TaNbMo2 (Fm-3m) by HSE06 => theoretical bandgap 0.0 eV
D1a MoNi4 by LDA => theoretical bandgap 0.0 eV; vs lab value: band gap 0 eV (metallic, no gap)
wolframite InNbO4 by rev-vdW-DF2 => theoretical bandgap 3.1 eV
kesterite AgCuZnSnSe4 by LDA => theoretical bandgap 0.0 eV; vs lab value: AgCuZnSnSe4 (alloy, I-4): band gap 1.12 eV (film)
NaScBi2O6 (R3), under biaxial strain of +1.5% in the (0001) plane by N12 => theoretical bandgap 0.8 eV
LaScGa2 (Cmmm) by HISS => theoretical bandgap 0.0 eV
HfV2Rh9 (P-3m1), +1.6% biaxial strain in the (0001) plane by PBEsol => theoretical bandgap 0.0 eV
beta-HfMo2O8 (C2/c), +3% strain along [100], no Poisson relaxation by HSE06 => theoretical bandgap 4.4 eV